First-principles data

With RS-DDH, we obtain for MgZnS2 (P3m1) (+1% uniaxial strain along [1-100]) a calculated band-gap energy of 4.09 eV.
With HSE06, we obtain for BaRbP (F-43m, cubic) (remark: doubtful: it includes the strain energy of another functional's geometry) a formation enthalpy of -0.69 eV atom⁻¹.
Calculations on Co2NiSn4 (R-3m) with HSE06 (remark: without LO-TO splitting) yield a highest-frequency Γ mode without LO–TO splitting of 232 cm^-1.
With N12, we obtain for GaInCu2Te4 (I-42m, tetragonal) (+0.5% isotropic strain within the (001) plane) (remark: doubtful: the gap is so narrow that the bands may be crossed or inverted) a calculated smallest valence-to-conduction band gap at the same k-point of 0.036 eV. Measurements on GaInCu2Te4 (alloy, I-42d) find a band gap of 1.27 eV (film, optical absorption).